DFT results

## Li2SiO3 (Cmc2_1)
optB88-vdW results
length of lattice vector a: 9.386 Å
length of lattice vector b: 5.384 Å
unit cell dimension c: 4.701 Å
measured: a = 9.36, b = 5.395, c = 4.675 Å (diffraction, on the paper's own axes)

## Mg2Cu (Fddd)
DFT-PBE results
length of lattice vector a: 5.278 Å
length of lattice vector b: 9.045 Å
unit cell dimension c: 18.324 Å
measured: a = 5.284, b = 9.07, c = 18.25 Å (diffraction, on the paper's own axes)